Simulation summary

crystal; symmetry; system; measured; theory; remark; highest zone-center phonon [cm⁻¹]
orthorhombic rhodium zinc germanide (Rh2ZnGe3); Fmm2, orthorhombic; -; -; PET-MAD-S 1.6 (machine-learned potential); without LO-TO splitting; 277
trigonal cadmium mercury selenide (CdHgSe2); P3m1, trigonal; -; -; PET-OMAD-S (machine-learned potential); without LO-TO splitting; 180
delafossite CuInO2; R-3m, rhombohedral; under biaxial strain of +1% in the (10-10) plane; unstrained CuInO2 (3-layer polytype, R-3m): highest zone-centre phonon = 678 cm⁻¹ (powder, Raman); PET-OMat-S (machine-learned potential); without LO-TO splitting; 610
VSSe; -; isolated sheet, in-plane strain: -1%, biaxial; -; PET-OMat-S (machine-learned potential); without LO-TO splitting; 391
rock-salt HfN; Fm-3m; -; -; LAK; without LO-TO splitting; 489
hcp Re; -; under biaxial strain of -0.75% in the (0001) plane; -; EAM (force field); without LO-TO splitting; 249
trigonal magnesium zinc sulfide (MgZn3S4); P3m1, trigonal; under biaxial strain of +1.5% in the (0001) plane; -; PBEsol; without LO-TO splitting; 380
WZ AlAs; -; -; AlAs (zinc blende, F-43m): highest zone-centre phonon = 363 cm⁻¹ (Raman); PBE; without LO-TO splitting; 349